optPBE-vdW predicts that PbHg2SnS4 (space group Pmmm) has a V/N of 24 Å^3/atom.
SevenNet-0 (machine-learned potential) gives tetragonal Fe$_2$V (space group I4/mmm, tetragonal) a V/N of 11 Å^3/atom.
PET-OMat-S (machine-learned potential) predicts that orthorhombic MoHfSi (space group Pnma, orthorhombic) has a V/N of 17 Å^3/atom.
r²SCAN+D3(BJ) gives triclinic C$_{10}$H$_6$Cl$_2$N$_2$O$_4$ (space group P$\bar{1}$, triclinic) (biaxial ε$_∥$ = +2%, (001) plane) a V/N of 12 Å^3/atom. In experiments on unstrained C10H6Cl2N2O4 (P-1), the volume is 12.18 Å³/atom (230 K, diffraction).
DFT-r2SCAN predicts that cubic AlFeLa$_2$Se$_6$ (space group Fm$\bar{3}$m, cubic) has a V/N of 24 Å^3/atom.
TM gives tetragonal Pd$_3$AuY$_2$ (space group P4mm, tetragonal) a V/N of 19 Å^3/atom.
SevenNet-0 (machine-learned potential) gives orthorhombic V$_2$NbGe$_6$ (space group C222, orthorhombic) (biaxial ε$_∥$ = -0.75%, (010) plane) a V/N of 15 Å^3/atom.
DFT-PBEsol predicts that cubic FeMn$_2$As (space group F$\bar{4}$3m, cubic) (biaxial ε$_∥$ = +3%, (110) plane) (remark: doubtful) has a V/N of 12 Å^3/atom.
PET-OMat-S (machine-learned potential) predicts that trigonal Pb$_3$SeTe$_2$ (space group P$\bar{3}$m1, trigonal) has a V/N of 34 Å^3/atom.
CHGNet 0.3.0+D3(BJ) (machine-learned potential) gives GaSbO4 (space group C2/m) a V/N of 13 Å^3/atom.
HSE03+SOC predicts that tetragonal Ag$_4$HfSc$_3$ (space group P4/mmm, tetragonal) has a V/N of 20 Å^3/atom.
SevenNet-0 (machine-learned potential) predicts that PtNi7Ge4 (space group P-3m1) has a V/N of 12 Å^3/atom.
MACE-MPA-0 (machine-learned potential) gives hexagonal Pt$_5$Yb (space group P6/mmm, hexagonal) a V/N of 18 Å^3/atom.
MEAM (force field) predicts that Rh (space group R-3m) (at 4.5 GPa) has a V/N of 14 Å^3/atom. In experiments on Rh (Fm-3m) at ambient pressure, the volume is 13.75 Å³/atom (diffraction).
DFT-PBEsol gives orthorhombic CuMoTi$_6$ (space group Pmmm, orthorhombic) a V/N of 16 Å^3/atom.
MACE-MPA-0 (machine-learned potential) gives TaW4TiN6 (space group P-6m2) a V/N of 10 Å^3/atom.
DFT-r2SCAN gives VTaMnGe (space group F-43m) (remark: doubtful: a missing or small moment may come from starting with too little spin, or none) a V/N of 14 Å^3/atom.
DFT-PBEsol gives monoclinic TlNaAs (space group C2/m, monoclinic) a V/N of 26 Å^3/atom.
PET-MAD-S 1.6+D3(BJ) (machine-learned potential) predicts that triclinic C$_4$H$_6$N$_2$O$_4$ (space group P$\bar{1}$, triclinic) (at a pressure of 3 GPa) has a V/N of 8 Å^3/atom. Experiment gives C4H6N2O4 (P-1) at ambient pressure a volume of 9.08 Å³/atom (150 K, diffraction).
DFT-r2SCAN gives tetragonal Al$_4$InP$_2$As$_3$ (space group I$\bar{4}$m2, tetragonal) a V/N of 23 Å^3/atom.
r²SCAN+D4 gives cubic XeF$_2$ (space group Fm$\bar{3}$m, cubic) a V/N of 20 Å^3/atom.
r²SCAN+rVV10 predicts that Cr2MoVN4 (space group P-6m2) has a V/N of 9 Å^3/atom.
DFT-PBEsol gives monoclinic Al$_2$Mo$_2$La$_2$C (space group C2/m, monoclinic) a V/N of 20 Å^3/atom.
DFT-r2SCAN gives trigonal Mg$_2$Cd$_2$SeTe$_3$ (space group P3m1, trigonal) a V/N of 33 Å^3/atom.